Sr2Ag2NiO2Se2 (I4/mmm) by HISS (remark: doubtful) => theoretical band gap 1.31 eV
YAgSe2 (P-3m1), (11-20)-oriented surface, 8.0 Å film by DFT-LDA => theoretical band gap 1.52 eV
RbSb (P21/c), (010)-oriented surface, 17.9 Å film by WC => theoretical band gap 0.00 eV [experiment: bulk RbSb (P212121): band gap 0.88 eV]
GdCrO4, (110) film, about 10 Å thick by HSE (remark: doubtful) => theoretical band gap 0.38 eV
Pb2Bi2S5 (P-3m1), sheet, 1 layer by HSE => theoretical band gap 1.40 eV
ZrGe (Pnma) by HSEsol => theoretical band gap 0.00 eV [experiment: band gap 0 eV (metallic, no gap)]
Nb7Ru (I4/mmm), (100)-oriented surface, 11.4 Å film by HSE => theoretical band gap 0.00 eV
MgZr2N (R3m), (11-20)-oriented surface, 9.8 Å film by r2SCAN+rVV10 => theoretical band gap 0.00 eV
RuPt3 (P4/mmm), (110)-oriented surface, 3.9 Å film by PBEsol+DMFT => theoretical band gap 0.00 eV
CsInBiH (P3m1), (11-20)-oriented surface, 9.5 Å film by MVS => theoretical band gap 1.76 eV
MgTe (Pmmn) by BLYP => theoretical band gap 2.20 eV [experiment: MgTe (F-43m): band gap 3.5 eV (quoted in the Experimental column of Table 1)]
Cd2ZnWO6 (P21/c), (010)-oriented surface, 11.0 Å film by HSE => theoretical band gap 3.78 eV